We ran r2SCAN on SrN2 (I4/mmm) and found that its formation energy is -0.66 eV per atom.

We ran r2SCAN on Ti4Ta2Ge5 (Ibam) and found that its formation energy is -0.58 eV per atom.

When SrP$_2$ (#33) is calculated with r2SCAN, the formation energy is -0.86 eV per atom.

We ran HSE06 on FeMgAgF$_6$ (#163) and found that its formation energy is -2.67 eV per atom.

When Ni$_6$La$_{12}$Ca (#204) is calculated with r2SCAN, the formation energy is -0.18 eV per atom.

When CdNi2TeO6 (R3) is calculated with r2SCAN+U, the formation energy is -1.30 eV per atom.

We ran HSE06 on Cd$_3$TeS$_2$ (#43) and found that its formation energy is -0.69 eV per atom.

We ran OFR2 on D03 triiron aluminide and found that its formation energy is -0.17 eV per atom. Experimentally, Fe3Al (Fm-3m) has a formation enthalpy of -78 kJ/mol, or -0.202 eV/atom (assessed experimental data).

We ran r2SCAN+rVV10 on HfLi$_2$Se$_3$ (#12) and found that its formation energy is -1.53 eV per atom.

When AlCo$_3$Tc$_2$ (#65) (nonmagnetic calculation) is calculated with r2SCAN, the formation energy is 0.01 eV per atom.

When Cs2LiScCl6 (R-3m) is calculated with r2SCAN, the formation energy is -2.39 eV per atom.

When LiK$_2$BO$_3$ (#5) is calculated with r2SCAN, the formation energy is -2.23 eV per atom.

We ran r2SCAN on Nb4AlC2 (Cmcm) and found that its formation energy is -0.55 eV per atom.

When ZrGeO4 (I41/a) is calculated with r2SCANh, the formation energy is -2.83 eV per atom.

We ran r2SCAN on rock-salt NaCl (Fm-3m) and found that its formation energy is -2.10 eV per atom. As measured, it has a formation enthalpy of -410 kJ/mol (298 K).

When Al$_8$Pd$_4$Y (#139) is calculated with r2SCAN, the formation energy is -0.75 eV per atom.

We ran r2SCAN on Lu3Mn4Ge4 (Immm) and found that its formation energy is -0.61 eV per atom.

When monoclinic Cu$_2$SiS$_3$ is calculated with r2SCAN, the formation energy is -0.55 eV per atom.

We ran r2SCAN+rVV10 on β-beryllium hydroxide and found that its formation energy is -1.86 eV per atom. When it is measured, the formation enthalpy is -904 kJ/mol (298 K).

We ran r2SCAN on ZnCo$_2$O$_5$ (#12) (nonmagnetic calculation) and found that its formation energy is -1.15 eV per atom.

We ran HSE06 on AgV2O6 (P-1) and found that its formation energy is -1.84 eV per atom.

We ran r2SCAN on MgPd4Au4 (I4/mmm) (no spin) and found that its formation energy is -0.30 eV per atom.

When In$_3$Ca (#221) is calculated with revTPSS, the formation energy is -0.36 eV per atom.

We ran r2SCAN on CaGeN (#129) and found that its formation energy is -0.78 eV per atom.